Calculations on NaLiMn2As2 [P4/nmm] with r2SCAN yield an enthalpy of formation of -0.69 eV/atom.

Calculations on NiTiSiO5 [Pnma] with r2SCAN yield an enthalpy of formation of -2.68 eV/atom.

With r2SCAN, we obtain for the lithium nickel nitride Li2NiN [#164] a B0 of 82 GPa.

Calculations on Ni2ZrCN4 [Pmm2] with r2SCAN+rVV10 yield a total magnetic moment per atom of 0.10 μB per atom.

Calculations on the palladium carbide Pd3C2 [#162] with r2SCAN (remark: the magnetic order is undecided) yield a largest atom-resolved magnetic moment of 0.49 μB, a magnetic polarization J of 0.23 T, an absolute spin polarisation at the Fermi level of 81 % and a ferromagnetic stabilization energy relative to the lowest competing magnetic order of 0.0 meV per magnetic atom.

With r2SCAN+rVV10, we obtain for wurtzite ZnTe [P63mc] an atomic volume of 28.1 Å^3/atom. In the lab, it shows a volume of 27.59 Å³/atom (diffraction).

With r2SCAN+rVV10, we obtain for the potassium sodium chromium telluride KNa3Cr4Te8 [#166] a largest atom-resolved magnetic moment of 3.33 μB, a magnetic polarization J of 0.33 T and a ferromagnetic stabilization energy relative to the lowest competing magnetic order of 27 meV per magnetic atom.

Calculations on LiZn2CoMn2O8 [C2221] with r2SCAN+U (remark: the magnetic order is undecided) yield a total magnetic moment per atom of 0.43 μB per atom.

With PBEsol, we obtain for HfNbFe3Al intermetallic [#160] (remark: the magnetic order is undecided) a largest atom-resolved magnetic moment of 1.56 μB, a magnetic polarization J of 0.00 T, an absolute spin polarisation at the Fermi level of 0.00 % and a ferromagnetic stabilization energy relative to the lowest competing magnetic order of -4 meV per magnetic atom.

With HSE06+D3, we obtain for the cobalt tantalum oxide CoTa2O7 [#2] a calculated E_gap of 1.95 eV.

With r2SCAN, we obtain for FeCoNi2B2 [Fmm2] a B0 of 257 GPa.

Calculations on SrCoMoN3 [P21/c] with r2SCAN yield an atomic volume of 14.6 Å^3/atom.

With r2SCAN+rVV10, we obtain for the vanadium aluminum arsenide V2AlAs3 [#139] a largest atom-resolved magnetic moment of 1.91 μB, a magnetic polarization J of 0.00 T, an absolute spin polarisation at the Fermi level of 0.00 % and a ferromagnetic stabilization energy relative to the lowest competing magnetic order of -116 meV per magnetic atom.

Calculations on Sc2AlN3 [P3m1] with r2SCAN yield an enthalpy of formation of -1.96 eV/atom.

With the RPA on the bulk modulus (on r2SCAN's orbitals), we obtain for Sc2SbSe [#59] a B0 (RPA) of 76 GPa.

With PBEsol+DMFT at 600 K with a fixed double counting, we obtain for the nickel iron selenide NiFe2Se3 [#59] (double counting: fixed, kelvin: 600) a magnetic-ion character at the poorer band edge in DMFT, set to 0 if gapless or if a wide band determines the gap of 0.00 %.

Calculations on the calcium ruthenium germanide Ca3Ru4Ge4 [#217] with r2SCAN+DMFT at 600 K with a fixed double counting, paramagnetic yield a DMFT bandgap Eg in the PM phase of 0.0 eV, a m*/m_band (DMFT) of 1.09, a Sommerfeld constant per formula unit calculated within DMFT of 7.4 mJ/(mol K²), a largest instantaneous local magnetic moment along one axis from DMFT of 1.43 μB and a largest long-time local moment (z component, paramagnetic DMFT) of 0.07 μB.

Calculations on the titanium niobium telluride TiNb3Te6 [#182] (double counting: fixed, bands: r2scan, kelvin: 600) with r2SCAN+DMFT at 600 K with a fixed double counting, paramagnetic yield a DMFT bandgap Eg in the PM phase of 0.0 eV and a largest long-time local moment (z component, paramagnetic DMFT) of 1.06 μB.

With r2SCAN+rVV10, we obtain for ScPS4 [#12] a density ρ of 2.50 g/cc, an energy relative to competing phases of 14 meV per atom and a cohesive energy of 4.42 eV/atom.

Calculations on Zr3Ta14Mn13 intermetallic [#123] with r2SCAN, harmonic yield a lowest Γ-point optical phonon frequency (r2SCAN, negative if imaginary) of -60 cm-1, a highest Γ-point phonon frequency without LO-TO splitting (r2SCAN) of 314 cm-1, a lowest r2SCAN phonon frequency at zone-boundary points q = G/2 (negative if imaginary) of -60 cm-1, a frequency of the most unstable phonon mode from r2SCAN (negative, or 0 if all modes are stable) of -64 cm-1 and a maximum phonon frequency (r2SCAN) of 314 cm-1.

Calculations on the strontium iron oxide SrFe4O7 [#163] with r2SCAN+U yield a B0 of 129 GPa.

Calculations on SrGa2Sn3 intermetallic [#26] with r2SCAN yield a calculated direct band gap of 0.16 eV.

With r2SCAN, we obtain for the lithium barium ruthenium oxide LiBa3RuO6 [#167] an enthalpy of formation of -2.38 eV/atom.

Calculations on the strontium bismuth oxide Sr3BiO5 [#15] with r2SCAN yield a total magnetic moment per atom of 0.00 μB per atom.